Computed values

According to r2SCAN+rVV10, NaF [I4/mmm] (remark: doubtful: two programs disagree under rVV10; without LO-TO splitting) has a highest phonon wavenumber at q = 0 (without LO–TO splitting) of 321 cm-1. In experiments on NaF (Fm-3m), the highest zone-centre phonon is 250.5 cm⁻¹.

At the DFT-PBEsol level, Cs2PuCl6 [P-3m1] (remark: without LO-TO splitting) shows a highest phonon wavenumber at q = 0 (without LO–TO splitting) of 290 cm-1.